DFT results

GGA-PBE run on Mg5CuO6 in C2/m finished: calculated bandgap = 0.00 eV
DFT-LDA run on VCl3 (vanadium(III) chloride) in R-3, (0001)-plane biaxial strain: +1% (remark: not the ground state) finished: calculated bandgap = 0.00 eV; vs observed: VCl3 (R-3): band gap 2.08 eV (film, 1 layer, 4.3 K, scanning tunnelling spectroscopy)